Simulation summary

formula & space group & system & method & remark & result & experiment \\
\hline
Ba1 In2 O6 Pb1 & R-3 & - & HSE & - & ΔEf -1.63 eV per atom & - \\
Ag1 In5 La1 & P4/mmm & - & GGA-PBEsol & - & lowest Γ-point phonon frequency excluding acoustic modes (imaginary reported as negative) 56.66 1/cm; basal-plane ρe-ph at 300 K 18.11 μΩ-cm; c-axis electron-phonon resistivity at 300 K 26.73 μΩ-cm; e-ph coupling constant 0.505; electronic mean free path ℓ at 300 K 7.344 nm & - \\
PNO & I212121 & -3% biaxial strain in the (010) plane & GGA-PBEsol & - & elastic strain energy 13.29 meV/atom; mean in-plane stress (negative in compression) -5.690 GPa & - \\
Ag3 Bi1 Se4 & C2/m & - & HISS & - & calculated band gap Eg 0.00 eV & - \\
Mg1 S1 Se2 Te2 Zn4 & Cm & - & r²SCAN & - & max. Γ phonon freq. (computed cell) 335.6 1/cm; energy relative to the composition-weighted average of MgZn4Se3Te2 and MgZn4S3Te2 in their Cm forms 2.265 meV/atom & - \\
Al1 Ta1 Zr4 & Amm2 & - & EAM (force field) & - & Debye temperature from elastic constants 209.4 K & - \\
cubic perovskite BaFeO3 & - & - & r²SCAN+SOC & - & electronic DOS in a window of about ±0.2 eV centered on the Fermi energy 0.138 states/eV per atom; maximum site-projected spin moment 3.449 μB; largest single-atom μ_orb (magnitude) 0.015 μB & - \\
wurtzite gallium(III) arsenide & P63mc & shear strain of +6.75% between the [0001] and [11-20] directions & GFN1-xTB (tight binding) & without LO-TO splitting & highest phonon wavenumber at q = 0 (without LO–TO splitting) 218 1/cm & GaAs (P63mc): highest zone-centre phonon = 267 cm⁻¹ (nanostructure, Raman scattering at room temperature) \\
Be2 Zn1 & Fd-3m & - & HISS+SOC & - & electronic DOS in a window of about ±0.2 eV centered on the Fermi energy 0.095 states/eV per atom & - \\
Mg5 O7 Zn2 & I4/mmm & at a pressure of 2.5 GPa & AM05 & - & calculated band gap Eg 2.69 eV & - \\
CsCl-type cobalt monoaluminide & - & - & r²SCAN & - & average volume per atom 11.3 Å³/atom & - \\
Ca1 Se1 Te1 Y1 & Cm & - & r²SCAN & - & average volume per atom 27.5 Å³/atom & - \\